DFT results

Crystal, Space group, System, Theory, Remark, Result, lab value
MoVSi4, F222, on the lattice of TiMoSi4, rev-vdW-DF2, -, theoretical bandgap 0.00 eV, -
V3TiO8, Cm, -1.2% biaxial strain in the (001) plane, r²SCAN, -, unit cell dimension a 11.88 Å; b 3.663 Å; lattice constant c 6.502 Å; mass per unit volume 4.024 g/cm³; mean nearest-neighbor separation 1.807 Å; shortest bond length from V to its first coordination sphere 1.669 Å, -
MoW2NbC4, Pmm2, -, MACE-MPA-0 (machine-learned potential), without LO-TO splitting, highest-frequency Γ mode without LO–TO splitting 622 cm⁻¹, -
half-Heusler SnAuMg, -, at 3 GPa, PET-MAD-S 1.6 (machine-learned potential), without LO-TO splitting, highest-frequency Γ mode without LO–TO splitting 230 cm⁻¹, -
NbBiZn2N4, Pm, -1.5% biaxial strain in the (010) plane, PBEsol, -, longest N bond length in the first coordination shell 2.382 Å; strain perpendicular to the (010) plane 0.978 %, -
zinc-blende InAs, F-43m, "+2% uniaxial strain along [111], other dimensions held", PBEsol, -, lowest optical phonon frequency at Γ (imaginary shown as negative) 202.4 cm⁻¹, -
Ag3CuIn4, Pmm2, -, PBE, -, formation energy per atom 0.05 eV per atom, -
NbTi5C2N2, C2, -, PBEsol, -, mean density of states in a window of roughly ±0.2 eV centred on E_F 0.604 states/eV per atom, -
Al2ScYO6, P21/c, -, PBE, -, mass per unit volume 4.083 g/cm³; mean nearest-neighbor separation 1.862 Å; unit cell dimension a 8.459 Å; b 5.208 Å; lattice constant c 5.257 Å; angle β between the conventional lattice vectors a and c 94.59 °, -
zinc-blende aluminum monophosphide, -, -, HSE06, -, theoretical E_g (direct) 4.216 eV, smallest direct gap 3.56 eV (300 K)
GaP, P-6m2, at 1.5 GPa, HSE06, -, theoretical bandgap 1.47 eV, "GaP (phase not stated) at ambient pressure: band gap 2.24 eV (indirect, fundamental absorption edge)"
PdPtNi2, C2/m, -3% biaxial strain in the (001) plane, PBEsol, -, volume 12.5 Å^3/atom, -
VTaO5, Pm, at 4.5 GPa, GW (G₀W₀@PBE), -, theoretical bandgap 2.36 eV, -
PbZn5S3Se3, P3m1, -, MACE-MPA-0 (machine-learned potential), -, elastic constant C11 76.14 GPa; elastic constant C12 48.06 GPa; elastic constant C13 29.74 GPa; elastic constant C33 103.2 GPa; elastic constant C44 -32.46 GPa, -
LaScTa2O8, P2, on the lattice of YScTa2O8, rSCAN, -, electron band mass 2.93 m_0, -
Ti2LuLaO6, P4/mmm, on the lattice of LaLuAl2O6, PBE, -, mean nearest-neighbor separation 2.022 Å; average Ti-site bond length (6 nearest neighbors) 1.873 Å, -
Si4GeC3, P-43m, +1% uniaxial strain along [111], PBE, -, volume 12.9 Å^3/atom, -
Cu4SeTe3, P4mm, -, PBE+D3(BJ), -, mean density of states in a window of roughly ±0.2 eV centred on E_F 0.548 states/eV per atom, -
Ti2ZrHfN2, P21, -1.2% biaxial strain in the (010) plane, PET-OMat-S (machine-learned potential), -, total energy per atom referenced to zero strain 4.213 meV per atom; half-trace of the in-plane stress tensor (compression negative) -2.086 GPa, -
cubic lead hafnium oxide, -, at 6 GPa, PBEsol, doubtful, reciprocal of the direction-averaged inverse hole effective mass 0.458 m_0, -
33R-carborundum, R3m, -1.6% uniaxial strain along [0001], PBEsol, -, volume 10.2 Å^3/atom, unstrained SiC (P3m1): volume 10.35 Å³/atom (diffraction)
BaSrZrGeO6, F-43m, -, PBEsol, -, volume 12.8 Å^3/atom, -
In2GaAl3N6, Cm, +1.5% shear strain between [100] and [010], HSE06@PBE, -, theoretical E_g (direct) 2.814 eV, -
Zr2SSe3, -, "sheet, on the lattice of Mo2SSe3", PBEsol, -, theoretical bandgap 0.00 eV, -